{"compound": "CSi7", "space_group": "Amm2, #38", "method": "PBE", "unit-cell parameter a [Å]": 3.663, "unit cell dimension b [Å]": 7.394, "unit-cell edge length c [Å]": 10.44}
{"compound": "Hf3Ti2CN4", "space_group": "R3m, #160", "system": "Pb_{Ti} (site 1 of 2), x_Pb = 16.7%", "method": "PBE", "unit-cell parameter a [Å]": 3.223, "unit-cell edge length c [Å]": 39.20, "⟨d⟩ from the doped site to its 6 NNs [Å]": 2.540, "per-atom volume change ΔV/V0 [%]": 6.626}
{"compound": "CoNiSi4", "space_group": "Pmmn, #59", "method": "PBEsol", "unit-cell parameter a [Å]": 3.766, "unit cell dimension b [Å]": 5.341, "unit-cell edge length c [Å]": 7.545}
{"compound": "InGaAsSb", "space_group": "R3m, #160", "method": "PBE", "unit-cell parameter a [Å]": 4.379, "unit-cell edge length c [Å]": 21.45}
{"compound": "cubic BaZrO3", "space_group": "Pm-3m", "system": "K substituting for Ba, 1 in 7", "method": "PBEsol", "unit-cell parameter a [Å]": 4.178, "⟨d⟩ from the doped site to its 12 NNs [Å]": 3.010, "per-atom volume change ΔV/V0 [%]": -0.124}
{"compound": "full-Heusler MnFe2Si", "experiment": "a = 5.669 Å (X-ray diffraction)", "method": "LDA", "unit-cell parameter a [Å]": 5.478, "mass density [g cm⁻³]": 7.868, "average nearest-neighbor distance [Å]": 2.372, "minimum interatomic distance [Å]": 2.372}
{"compound": "ordered Ge0.125Si0.875", "space_group": "R3m, #160", "system": "Ga_{Ge}, +1% equibiaxial strain in (0001) ∥ cubic {111}, replacing 1 in every 4", "method": "LDA", "unit-cell parameter a [Å]": 3.884, "unit-cell edge length c [Å]": 37.62, "⟨d⟩ from the doped site to its 4 NNs [Å]": 2.392, "per-atom volume change ΔV/V0 [%]": 0.479}
{"compound": "Zn4S2SeTe", "space_group": "Pmm2, #25", "system": "Cl_{S} (site 1 of 2), doped with 12.5% chlorine and biaxially strained by -3% in the (010) plane (tetragonal {100})", "method": "PBEsol", "unit-cell parameter a [Å]": 3.861, "unit cell dimension b [Å]": 4.162, "unit-cell edge length c [Å]": 10.79, "⟨d⟩ from the doped site to its 4 NNs [Å]": 2.562, "per-atom volume change ΔV/V0 [%]": 2.031}
{"compound": "CoPtPdNi", "space_group": "Pmmm", "system": "Al substituting for Ni, 12.5% Al", "method": "PBE", "unit-cell parameter a [Å]": 3.625, "unit cell dimension b [Å]": 3.834, "unit-cell edge length c [Å]": 3.876, "⟨d⟩ from the doped site to its 12 NNs [Å]": 2.691, "per-atom volume change ΔV/V0 [%]": 0.537}
{"compound": "YScAlN3", "space_group": "P3m1", "method": "LDA", "unit-cell parameter a [Å]": 3.157, "unit-cell edge length c [Å]": 7.651}
{"compound": "InGaPAs", "space_group": "P-4m2, #115", "system": "Mg_{Ga}, +1.5% biaxial strain in the (001) plane (indexed on the ordered cell), 1 in 8", "method": "PBEsol", "unit-cell parameter a [Å]": 4.130, "unit-cell edge length c [Å]": 11.49, "⟨d⟩ from the doped site to its 4 NNs [Å]": 2.544, "per-atom volume change ΔV/V0 [%]": 0.869}
{"compound": "24R-SiC", "space_group": "R3m", "system": "As substituting for C (site 3 of 8), 4.17% As", "method": "LDA", "unit-cell parameter a [Å]": 3.096, "unit-cell edge length c [Å]": 60.81, "⟨d⟩ from the doped site to its 4 NNs [Å]": 2.216, "per-atom volume change ΔV/V0 [%]": 2.948}